First-principles data

Q: What does r2SCAN give for the (110) surface of tetragonal neptunium tetrachloride [I4₁/amd] (14.5 Å film)?
A: The electron affinity is 7.2 eV.

Q: What does r2SCAN give for a neutral vacancy on the S sublattice (6-fold site) in orthorhombic BiCuS₃Sr [Cmcm] (36-atom cell, from the pure elements)?
A: The energy of formation is 2.8 eV.

Q: What does DD-PBE0 give for a W atom occupying a Ga lattice site in gallium phosphide (1 in 16)?
A: The calculated widest band gap in the vicinity of the Fermi level is 0.578 eV, the calculated E_LUMO − E_HOMO is 0.000 eV, the total magnetization of the cell is 1 μ_B and the max. atomic spin moment m_s is 0.552 μ_B.
In the lab, undoped GaP (F-43m) shows a band gap of 2.24 eV (300 K).

Task: estimate the PBEsol result for a neutral vacancy on the Ga sublattice (site 4 of 4) in monoclinic Ga₄In₂P₅Sb [Cm] (36-atom cell).
Answer: average outward displacement of the defect's nearest neighbors -0.146 Å and maximum displacement of a host atom from its unrelaxed position 0.311 Å

Q: What does rVV10 give for a nanosheet of orthorhombic NiTaTe₂ [Pmna] (1 layer)?
A: The vacuum work function is 4.4 eV.

Q: What does PBEsol give for the (110) surface of tetragonal Ga₈Sn [I4/mmm] (18.4 Å film)?
A: The vacuum work function is 4.2 eV.

Q: What does HSE06 give for the (112̄0) surface of hexagonal CaRh₄Sn₂Y [P6̄m2] (8.9 Å film)?
A: The vacuum work function is 3.9 eV.

Task: estimate the r2SCAN result for InGa4AlAs6 [P3].
Answer: average volume per atom 24 A^3/atom

Q: What does optB88-vdW give for the (001) surface of tetragonal N₅Ti₂V₂Zr [I4/mmm] (10.6 Å film)?
A: The calculated VBM–CBM gap is 0.0 eV.

Task: estimate the PBEsol result for the (010) surface of Sr4SbBr5 [C2/m] (4.6 Å film).
Answer: electron affinity 2.5 eV

Q: What does PBEsol give for the (110) surface of cubic Mg₃Tb [Fm3̄m] (5.1 Å film)?
A: The DOS spin polarization near E_F is -68.77 % and the max. atomic spin moment m_s is 5.667 μ_B.

Q: What does HSE06 give for alpha-copper(I) tetrabromoaluminate?
A: The average volume per atom is 31 A^3/atom.
Experimentally, it has a volume of 29.04 Å³/atom (293 K, diffraction).